Calculated properties

Compound; Space group; Case; Method; Remark; Result; experiment
orthorhombic C5H12Cl2N2Pd; P212121; pressure: 4.5 GPa; DFT-HSE06; -; computed min. direct gap 3.786 eV; -
orthorhombic InCuSbSe4; Imma; -; DFT-HSE06; -; atomic volume 25 Å3/atom; -
TaPd12; Im-3; -; PET-OMat-S (machine-learned potential); -; incompressibility 156 GPa; -
monoclinic CdK2Cl4; C2/m; -; SevenNet-0+D3(BJ) (machine-learned potential); -; "Hill-averaged shear modulus GH 11.08 GPa; Hill Young's modulus EH 28.60 GPa; Poisson's ratio νH in the Hill approximation 0.291; longitudinal wave speed cL in a polycrystal 3.593 km s⁻¹; vt (polycrystal) 1.951 km s⁻¹; elastic Debye temperature θD 215.8 K"; -
hexagonal perovskite barium nickel trioxide; -; -; DFT-HSE06; -; atomic volume 13 Å3/atom; volume 13.20 Å³/atom (diffraction)
RbSbV2O6; I-42m; at 3 GPa; DFT-r2SCAN; -; "unit-cell parameter a 5.388 Å; unit cell dimension c 7.735 Å; crystal density 5.992 g/cc; ⟨dNN⟩ 2.048 Å; d_min(Rb–first shell) 2.626 Å; maximum first-shell bond length around rubidium 2.855 Å"; -
rhombohedral OsLiCl6; R-3; -; WC; -; magnetic moment 0.4 μB/atom; -
monoclinic ordered PbCd2Se1.5Te1.5; Cm; pressure: 4.5 GPa; B3PW91; -; computed bandgap energy 1.5 eV; -
tetragonal Al3AgFe2; P4/mmm; -; HSE03; -; "DOS within ~0.2 eV of EF 0.310 states/eV per atom; DOS spin polarization near EF -45.66 %; largest local magnetic moment (spin contribution) 0.598 μ_B"; -
AuI; Cmcm; -; PBEsol+D3(BJ); doubtful: it relaxed to a cell whose proportions differ from the given one's by over 8%; computed min. direct gap 1.893 eV; -
monoclinic Ni3Co4Cu; C2/m; -; SevenNet-l3i5 (machine-learned potential); -; "Hill-averaged shear modulus GH 92.44 GPa; Hill Young's modulus EH 242.8 GPa; Poisson's ratio νH in the Hill approximation 0.314; longitudinal wave speed cL in a polycrystal 6.125 km s⁻¹; vt (polycrystal) 3.192 km s⁻¹; elastic Debye temperature θD 479.9 K"; -
CsTiI3; P63/mmc; -; DFT (LDA); -; magnetic moment 0.3 μB/atom; -
tetragonal Sn2Mn2Sm; I4/mmm; -; SevenNet-0 (machine-learned potential); not the ground state; "Hill-averaged shear modulus GH 14.79 GPa; Hill Young's modulus EH 41.07 GPa; elastic tensor component C11 76.04 GPa; elastic tensor component C12 53.92 GPa; elastic tensor component C13 50.75 GPa; elastic tensor component C33 91.10 GPa"; -
PbSnS3; Cmcm; -; HSE12+SOC; -; "computed min. direct gap 2.009 eV; orientationally averaged effective hole mass (harmonic average) 0.606 m0"; PbSnS3 (orthorhombic, Pnma): band gap 1.05 eV
HgGeH6; Fm-3m; -; SevenNet-l3i5 (machine-learned potential); -; atomic volume 12 Å3/atom; -
rhombohedral Pb3Ge2O7; R-3c; -; DFT-PBEsol; -; "elastic tensor component C13 26.09 GPa; elastic tensor component C33 103.6 GPa; elastic tensor component C44 15.15 GPa; Poisson's ratio νH in the Hill approximation 0.300; longitudinal wave speed cL in a polycrystal 2.290 km s⁻¹; vt (polycrystal) 1.223 km s⁻¹"; -